| Crystal | Space group | Case | Method | Remark | Result | measured |
|---|---|---|---|---|---|---|
| rhombohedral Bi2Te3 | R-3m, no. 166 | ultrathin sheet, 1 layer | LDA | - | calculated smallest direct gap 1.194 eV | bulk Bi2Te3 (R-3m): smallest direct gap 0.18 eV |
| rhombohedral S2W | - | - | PET-OMat-S+D3(BJ) (machine-learned potential) | - | volume 17.6 Å³/atom | volume 17.74 Å³/atom (diffraction) |
| BeZn2S3 | P3m1 | (11-20) surface, 7.3 Å film | PBEsol | - | surface energy 0.50 J/m2 | - |
| Si3GeSn2 | Imm2 | (100) surface, 8.2 Å film, hydrogen-capped | HSE06@PBE | - | electron affinity 3.31 eV | - |
| simple cubic Ge | - | - | RPBE | - | density of states within about 0.2 eV of the Fermi level 0.479 states/eV per atom; mean Fermi velocity 14.20 10⁵ m/s | - |
| Mo2NbReS8 | - | ultrathin sheet | PBEsol | - | electron affinity 4.32 eV | - |
| Al2TaNbTe8 | - | sheet | r2SCAN | doubtful: it includes the strain energy of another functional's geometry | energy of mixing from AlNbTe4 and AlTaTe4 as such sheets -0.152 meV/atom | - |
| orthorhombic Bi3Lu3NiPt2 | Imm2, no. 44 | - | PBEsol | - | volume 22.8 Å³/atom | - |